DFT results

BaZr(AsO4)2 (C2/m) by HSE06 => theoretical minimum vertical gap between the valence and conduction bands 5.74 eV
orthorhombic Cs2(NO2)Cl (Pmc2_1, #26) by HSE06+D3 => theoretical minimum vertical gap between the valence and conduction bands 4.56 eV, D_calc 3.86 g cm⁻³, energy above the convex hull of competing phases 15 meV atom⁻¹
trigonal K(NO2)(SO4) (P3, #143) by HSE06 => theoretical minimum vertical gap between the valence and conduction bands 2.22 eV
orthorhombic AgCu2PSe3S (Pmn2_1, #31) by HSE06 => theoretical minimum vertical gap between the valence and conduction bands 1.70 eV
rhombohedral WSi2As2P2 (R3m, #160) by HSE06 => theoretical minimum vertical gap between the valence and conduction bands 0.67 eV
monoclinic LaPO4 (P2_1/c, #14) by HSE06 => theoretical minimum vertical gap between the valence and conduction bands 7.61 eV; vs experiment: optical gap = 8.0 eV (host exciton creation energy near 10 K)
orthorhombic NbOBr3 (Imm2, #44) by HSE06 => theoretical minimum vertical gap between the valence and conduction bands 2.85 eV
alpha-Cs3Sb2Cl9 (P-3m1) by HSE06 => theoretical minimum vertical gap between the valence and conduction bands 2.99 eV; vs experiment: Cs3Sb2Cl9 (orthorhombic beta phase, Pnma): optical gap = 2.98 eV (UV-vis diffuse reflectance)
cubic Cs2GaSbCl6 (Fm-3m, #225) by HSE06 => theoretical minimum vertical gap between the valence and conduction bands 0.84 eV
Ba3LaP3 (R3c) by HSE06 => theoretical minimum vertical gap between the valence and conduction bands 1.54 eV
r-BN (R3m) by HSE06 => theoretical minimum vertical gap between the valence and conduction bands 6.08 eV; vs experiment: BN (hexagonal (h-BN), P63/mmc): smallest direct gap = 6.4 eV (film, 300 K, photocurrent spectroscopy)
orthorhombic LiBaCl3 (Cmcm, #63) by HSE06 => theoretical minimum vertical gap between the valence and conduction bands 6.30 eV